Hf$_{8}$O$_{13}$ (#148) by MACE-MPA-0 (machine-learned potential) → bulk modulus K 153 GPa
VTaNbC$_{3}$ (#156) by PET-OMat-S (machine-learned potential) → bulk modulus K 290 GPa
RuIrSi2 (P21) by MACE-MPA-0 (machine-learned potential) → bulk modulus K 281 GPa
PdFe (#12) by PET-OMat-S (machine-learned potential) → bulk modulus K 204 GPa
LiAsSe$_{2}$ (#12) by DFT (PBEsol) → bulk modulus K 31 GPa
niobium arsenide (#109) by DFT (PBEsol) → bulk modulus K 177 GPa; vs expt.: bulk modulus = 180 GPa (tetragonal, high-pressure XRD)
Ru$_{2}$Co$_{3}$Ni$_{3}$ (#115) by SevenNet-l3i5 (machine-learned potential) → bulk modulus K 237 GPa
Pb$_{2}$TiRuO$_{6}$ (#123) by SevenNet-0 (machine-learned potential) → bulk modulus K 169 GPa
marcasite-type iron diselenide (#58) by DFT (PBE) → bulk modulus K 116 GPa; vs expt.: bulk modulus = 121.6 GPa (marcasite type (ferroselite), single crystal, 298 K, second-order Birch-Murnaghan fit to 46 GPa, X-ray diffraction under pressure)
SnSi$_{2}$Ge$_{3}$ (#156) by GFN1-xTB (tight binding) → bulk modulus K 69 GPa
chalcopyrite AgGaSe2 (I-42d) by r2SCAN meta-GGA → bulk modulus K 58 GPa; vs expt.: bulk modulus = 65 GPa (chalcopyrite)
GeZrO3 (Pm-3m), on the lattice of SnZrO3 by LAK → bulk modulus K 144 GPa
wurtzite gallium antimonide by PET-OMat-S (machine-learned potential) → bulk modulus K 44 GPa; vs expt.: GaSb (cubic, F-43m): bulk modulus = 55 GPa
BaSrF$_{2}$Cl$_{2}$ (#166) by PET-MAD-S 1.6 (machine-learned potential) → bulk modulus K 30 GPa
iron (#225) by DFT (PBEsol) (remark: doubtful) → bulk modulus K 321 GPa; vs expt.: Fe (Im-3m): bulk modulus = 165 GPa
Ti$_{6}$VSiC$_{4}$ (#187) by SevenNet-l3i5 (machine-learned potential) → bulk modulus K 175 GPa
Cd$_{2}$PCl (#156) by PET-OMat-S (machine-learned potential) → bulk modulus K 25 GPa
scandium aluminate (#160) by vdW-DF2 → bulk modulus K 173 GPa; vs expt.: ScAlO3 (GdFeO3-type perovskite, Pnma): bulk modulus = 218 GPa (isothermal, from high-pressure compression)
anti-K2NiF4-type Ca$_{4}$Bi$_{2}$O by DFT (PBEsol) → bulk modulus K 49 GPa
YScInN3 (P3m1) by DFT (PBEsol) → bulk modulus K 186 GPa
Fe2Rh3In (P-3m1) by PET-OMat-S (machine-learned potential) → bulk modulus K 166 GPa
Pd$_{2}$HgMgO$_{4}$ (#12) by MACE-MPA-0 (machine-learned potential) → bulk modulus K 92 GPa
1T-hafnium diselenide by optB88-vdW → bulk modulus K 35 GPa
MoTaS$_{4}$ (#187) by r2SCAN+D3(BJ) → bulk modulus K 58 GPa